Computed values

[MACE-MPA-0 (machine-learned potential)] Hf2CoAl3 (Cmmm) (remark: without LO-TO splitting): highest optical phonon frequency at Γ = 328 cm⁻¹
[RPA@r²SCAN] ScInAl2N4 (C2/m): formation energy = -1.10 eV per atom
[MACE-MPA-0 (machine-learned potential)] Mo4Co3Ni3 (P3m1) (remark: without LO-TO splitting): highest optical phonon frequency at Γ = 229 cm⁻¹
[r²SCAN+D3(BJ)] SiSe2 (Ibam), at 6 GPa: average volume per atom = 22.4 Å3/atom; vs expt.: SiSe2 (Ibam) at ambient pressure: volume = 28.25 Å³/atom (diffraction)
[r2SCAN meta-GGA] Sc5P4S (I4/mmm), P = 3 GPa: volume strain εV = -2.712 %
[SevenNet-0 (machine-learned potential)] K2NaUBr6 (Fm-3m) (remark: without LO-TO splitting): highest optical phonon frequency at Γ = 174 cm⁻¹
[DFT (PBEsol)] MgSnTe2 (P4/nmm): average volume per atom = 28.7 Å3/atom
[DSH] Na2LiAg3C6 (R32): calculated Eg = 4.54 eV
[MACE-MPA-0 (machine-learned potential)] RuIrNi2Cu8 (I4/mmm): formation energy = 0.11 eV per atom
[HSEsol] Ti6PdSe2 (P-62m): calculated Eg = 0.00 eV
[HSE06 hybrid DFT] Ti4Ru2NiAl9 (P4mm), +3% axial strain in the [001] direction: average volume per atom = 14.9 Å3/atom
[SevenNet-0 (machine-learned potential)] PtAuF4 (C2/m): lowest zone-centre optic mode frequency (negative when imaginary) = 59.59 cm⁻¹
[DFT (PBEsol)] MgAg2ZrSe4 (I-4): average volume per atom = 26.5 Å3/atom
[DFT (PBEsol)] TiNb2NiSi4 (Pm): formation energy = -0.55 eV per atom
[SevenNet-0 (machine-learned potential)] V2Mn3Co (R-3m): Voigt–Reuss–Hill shear modulus = 63.69 GPa, VRH-averaged elastic modulus E = 175.6 GPa, elastic stiffness c11 = 334.6 GPa, elastic stiffness c12 = 195.0 GPa, elastic stiffness c13 = 172.4 GPa, elastic stiffness c33 = 424.8 GPa
[r²SCAN+rVV10] NbSnPtS6 (P3m1): unit-cell edge length a = 3.532 Å, c-axis length = 17.11 Å, mass per unit volume = 5.380 g cm⁻³, ⟨dNN⟩ = 2.477 Å, minimum first-shell distance around S = 2.385 Å, longest S bond length in the first coordination shell = 2.538 Å
[PET-OMat-S (machine-learned potential)] Hf2Ir2Co2InSn (P-4m2): formation energy = -0.51 eV per atom
[r2SCAN meta-GGA] Cd5Be2S6Se (R3m): directional harmonic mean hole mass ⟨1/mh*⟩⁻¹ = 0.489 m_e
[r2SCAN meta-GGA] FeRuPtAu5 (Pmm2): formation energy = 0.15 eV per atom
[HSE06 hybrid DFT] Ca5PdAg4 (P4/mmm): elastic stiffness c33 = 55.62 GPa, elastic stiffness c44 = 20.80 GPa, isotropic Poisson ratio (VRH) = 0.291, longitudinal sound speed in the polycrystalline material = 3.627 km s⁻¹, isotropic aggregate VS = 1.969 km s⁻¹, θD from the mean sound velocity = 222.2 K
[MACE-MPA-0 (machine-learned potential)] BaNd2O4 (Cmcm): lowest zone-centre optic mode frequency (negative when imaginary) = 31.60 cm⁻¹
[HSE06 hybrid DFT] Cs3RhF6 (C2/m): average volume per atom = 21.7 Å3/atom
[DFT (PBEsol)] WPtNi2Al4 (R3m), +0.75% axial strain in the [11-20] direction: DOS near EF (about ±0.2 eV) = 0.553 states/eV per atom, energy relative to the unstrained structure = 0.355 meV/atom, uniaxial stress (tension positive) = 1.166 GPa
[r2SCAN meta-GGA] B1 calcium sulphide: mass per unit volume = 2.581 g cm⁻³, ⟨dNN⟩ = 2.852 Å, unit-cell edge length a = 5.704 Å, average of the 6 shortest interatomic distances from the Ca site = 2.852 Å; vs expt.: density = 2.58 g/cm³ (oldhamite, 298 K), a = 5.69 Å (cubic)